First-principles data

- Pt3AgCa2 (R-3m): GGA-PBEsol electronic density of states near the Fermi level (within about 0.2 eV) 0.570 states/eV per atom, modulus of rigidity (Hill average) 55.87 GPa, isotropic Young's modulus in the Voigt–Reuss–Hill (VRH) scheme 146.3 GPa, elastic stiffness c11 225.8 GPa, elastic stiffness c12 91.33 GPa, elastic stiffness c13 78.58 GPa
- CuMo2Al3 (P4/mmm), +1% (001) biaxial strain: TASK electronic density of states near the Fermi level (within about 0.2 eV) 0.458 states/eV per atom
- BiNiPd6 (P4/mmm): PBEsol+SOC electronic density of states near the Fermi level (within about 0.2 eV) 1.405 states/eV per atom, largest local spin magnetic moment μ_spin 0.668 μ_B, highest atom-resolved orbital moment m_L in absolute value 0.090 μ_B
- Co5MoCr2 (Cmmm): r²SCAN electronic density of states near the Fermi level (within about 0.2 eV) 1.122 states/eV per atom, modulus of rigidity (Hill average) 134.6 GPa, isotropic Young's modulus in the Voigt–Reuss–Hill (VRH) scheme 348.4 GPa, Poisson's ratio from the Hill-averaged bulk and shear moduli 0.294, speed of sound (longitudinal, polycrystalline) 7.021 km/s, transverse sound velocity v_t of the polycrystalline aggregate 3.793 km/s
- InGeBi (Cm), in the InGeSb lattice: GGA-PBEsol electronic density of states near the Fermi level (within about 0.2 eV) 0.413 states/eV per atom, modulus of rigidity (Hill average) 21.80 GPa, isotropic Young's modulus in the Voigt–Reuss–Hill (VRH) scheme 59.45 GPa, Poisson's ratio from the Hill-averaged bulk and shear moduli 0.364, speed of sound (longitudinal, polycrystalline) 3.340 km/s, transverse sound velocity v_t of the polycrystalline aggregate 1.546 km/s
- CuCo2Zr3 (P4/mmm): vdW-DF3-opt1 electronic density of states near the Fermi level (within about 0.2 eV) 0.985 states/eV per atom
- ReMo2WS8, two-dimensional crystal, uniaxially strained by +2% along a shortest lattice vector: r2SCAN+rVV10 electronic density of states near the Fermi level (within about 0.2 eV) 0.244 states/eV per atom
- Cu3ZrS4 (P-43m), -1.5% (001) biaxial strain: rev-vdW-DF2 electronic density of states near the Fermi level (within about 0.2 eV) 1.000 states/eV per atom
- Co2PtNi (P4/mmm), -2.4% biaxial strain in the (001) plane: PBEsol+SOC electronic density of states near the Fermi level (within about 0.2 eV) 1.010 states/eV per atom, largest local spin magnetic moment μ_spin 1.719 μ_B, highest atom-resolved orbital moment m_L in absolute value 0.087 μ_B
- TiSb3P (Pm), +3% uniaxial deformation along [010], cell otherwise fixed: HSE electronic density of states near the Fermi level (within about 0.2 eV) 0.477 states/eV per atom, tension-positive uniaxial stress 2.570 GPa
- Ag2LaSi2 (I4/mmm): PBEsol+D3 electronic density of states near the Fermi level (within about 0.2 eV) 0.264 states/eV per atom
- W2NiAl3 (R-3m): GGA-PBEsol electronic density of states near the Fermi level (within about 0.2 eV) 0.429 states/eV per atom
- SnTiSSe3 (Cm), +1% (100) biaxial strain: LDA electronic density of states near the Fermi level (within about 0.2 eV) 0.357 states/eV per atom
- Ni3N (P6322): r²SCAN electronic density of states near the Fermi level (within about 0.2 eV) 0.569 states/eV per atom
- LaAuCuGa2 (P4/nmm), -0.5% biaxial strain in the (001) plane: GGA-PBEsol electronic density of states near the Fermi level (within about 0.2 eV) 0.587 states/eV per atom, mean in-plane normal stress in the tension-positive convention -0.672 GPa
- Zr3MgN4 (I4/mmm): GGA-PBEsol electronic density of states near the Fermi level (within about 0.2 eV) 0.220 states/eV per atom
- Cu3Co2Mo3 (R32): optB88-vdW electronic density of states near the Fermi level (within about 0.2 eV) 0.993 states/eV per atom
- B20 MnSi (P213): EV93 electronic density of states near the Fermi level (within about 0.2 eV) 0.520 states/eV per atom, spin polarization near E_F -68.05 %, largest local spin magnetic moment μ_spin 1.071 μ_B; vs measured: ordered moment = 0.4 μB (cubic B20, for Mn, 0 K)
- TiZnPb2 (P4/mmm): HSE03 electronic density of states near the Fermi level (within about 0.2 eV) 0.507 states/eV per atom, modulus of rigidity (Hill average) 18.99 GPa, isotropic Young's modulus in the Voigt–Reuss–Hill (VRH) scheme 52.16 GPa, elastic stiffness c11 101.5 GPa, elastic stiffness c12 38.60 GPa, elastic stiffness c13 55.37 GPa
- CrNbN (P4/nmm), +0.8% (100) biaxial strain: revTPSS electronic density of states near the Fermi level (within about 0.2 eV) 0.371 states/eV per atom
- alpha′-Ag3In (Pm-3m): vdW-DF2 electronic density of states near the Fermi level (within about 0.2 eV) 0.349 states/eV per atom, average electron speed at the Fermi level 11.09 10⁵ m/s
- SnCuCoCr (P4/nmm): GGA-PBEsol electronic density of states near the Fermi level (within about 0.2 eV) 0.772 states/eV per atom, spin polarization near E_F 45.28 %, largest local spin magnetic moment μ_spin 2.688 μ_B
- Hf2TaC2 (R-3m), in the TaV2C2 lattice: optPBE-vdW electronic density of states near the Fermi level (within about 0.2 eV) 0.411 states/eV per atom
- Cr5V (Cmmm): GGA-PBEsol electronic density of states near the Fermi level (within about 0.2 eV) 0.570 states/eV per atom